DFT results

At the LDA level, ZrAu intermetallic (P4/nmm) shows a volume of 18.9 Å³/atom.
In experiments on Ba2MnO3 (Cc), the volume is 17.88 Å³/atom (diffraction). According to r²SCAN+U, Ba2MnO3 (barium manganese oxide) (Pnma) has a volume of 17.7 Å³/atom.
At the r²SCAN level, Ti2FeAl3 intermetallic (R-3m) shows a volume of 15.1 Å³/atom.
At the r²SCAN level, TaW10Mo3As (tantalum tungsten molybdenum arsenide) (P4/nmm) shows a volume of 16.0 Å³/atom.
At the HSE level, Sr3Ta2O8 (strontium tantalum oxide) (C2/c) shows a volume of 15.3 Å³/atom.
At the r²SCAN+rVV10 level, Bi2Ge2S7 (P1) shows a volume of 26.8 Å³/atom.
At the r²SCAN level, WOsIr2 intermetallic (Cmcm) shows a volume of 14.4 Å³/atom.
At the r²SCAN level, Cu15V9O32 (copper vanadium oxide) (C2/m) shows a volume of 10.8 Å³/atom.